Calculated properties

We ran PBEsol on Al3GaSb2Bi2 [Fmm2] (-3% uniaxial strain along [010]) and found that its lowest optical phonon at the zone centre (negative if imaginary) is 44.20 cm⁻¹.

We ran PBEsol on Sr2PdPt [#160] and found that its energy of formation is -0.5 eV per atom.

When AlB2-type ZrB2 [P6/mmm] is calculated with PBEsol, the volume is 10 Å³ per atom. As measured, it has a volume of 10.18 Å³/atom (diffraction).

We ran HSE06 on Cd4S3Te [#160] and found that its energy of formation is -0.7 eV per atom.

We ran r²SCAN+SOC on Mg3La [#194] and found that its volume is 28 Å³ per atom. In experiments on Mg3La (Fm-3m), the volume is 26.29 Å³/atom (diffraction).

When Ca3N2 [#12] is calculated with PBEsol, the computed band gap is 1.5 eV. When Ca3N2 (α, anti-bixbyite, Ia-3) is measured, the band gap is 1.55 eV.

We ran r2SCAN on Nb4CN3 [#38] and found that its density of states within about 0.2 eV of the Fermi level is 0.394 states/eV per atom.

We ran PBEsol on VNi [#123] and found that its density of states within about 0.2 eV of the Fermi level is 0.924 states/eV per atom and its mean Fermi velocity is 3.687 10⁵ m/s.

We ran HSE06 on Cu2CdSiTeS3 [#8] and found that its energy of formation is -0.5 eV per atom.

When CdV2O6 [#38] is calculated with r2SCAN, the volume is 17 Å³ per atom. Experimentally, CdV2O6 (C2/m) has a volume of 12.01 Å³/atom (diffraction).

When delafossite CuAlO2 [#166] (under uniaxial strain of -0.8% in the [11-20] direction) is calculated with PBEsol, the lowest optical phonon at the zone centre (negative if imaginary) is 153.7 cm⁻¹, the mean electronic relative permittivity is 5.761 and the long-wavelength refractive index (mean over directions) is 2.400. As measured, unstrained CuAlO2 (R-3m) has an electronic permittivity of 5.1 (single crystal, in the basal plane, fit to refractive-index dispersion from interference fringes).

When Ti3Ge [Cmcm] is calculated with AM05, the density of states within about 0.2 eV of the Fermi level is 0.925 states/eV per atom.